First-principles data

Calculations on GaSbO4 [Cmmm] with r2SCAN, quasi-harmonic to first order yield an αV/3 at 300 K (r2SCAN) of 5.3 10⁻⁶/K, a mean linear CTE (300–1000 K, r2SCAN) of 6.8 10⁻⁶/K, an average Grüneisen parameter at 300 K (r2SCAN) of 1.10 and a r2SCAN thermal pressure coefficient at 300 K of 3.05 MPa/K.
With r2SCAN, we obtain for the (11-20) facet of Mg1 O4 Si1 Zn1 [R3] a surface energy of 1.2 J m-2.
Calculations on ZnSc7N8 [Fm-3m] with r2SCAN yield a shear modulus of elasticity of 130 GPa and an E of 322 GPa.
With r2SCAN, we obtain for Co2AlSi [Fm-3m] a median-to-maximum ratio of the plasma frequencies along the three principal axes of 1, a flat-surface solar absorptance of 51 %, a luminous transmittance in daylight (10 nm film) of 38 %, a localized surface plasmon resonance quality factor −ε1/ε2 at 250 nm of 0.00, a R(250 nm) of 32 % and a reflectivity difference ΔR between polarisations at λ = 250 nm of 0 points.
Calculations on Cu2 O3 Pt1 [Cccm] (temperature: 300) with r2SCAN+U yield a four-phonon scattering fraction for heat-carrying modes at 300 K from the Boltzmann transport equation with r2SCAN+U of 9.8 %, a phonon mean free path at 50% cumulative lattice thermal conductivity at 300 K (BTE, r2SCAN+U) of 165.3 nm and an increase in κL for isotopically pure versus natural material at 300 K in r2SCAN+U of 2.4 %.
In experiments on ScRu (Pm-3m), the formation enthalpy is -89 kJ/mol, or -0.4612 eV/atom (powder, direct synthesis calorimetry). With r2SCAN, we obtain for B2 ScRu [Pm-3m] a ΔEf of -0.6 eV atom⁻¹.
Calculations on As1 Ca1 Mg2 P1 [P3m1] with r2SCAN yield a volume of 22 A^3/atom.
With r2SCAN+rVV10, we obtain for the (11-23) facet of As1 K1 Zn1 [P-6m2] a surface energy of 0.6 J m-2.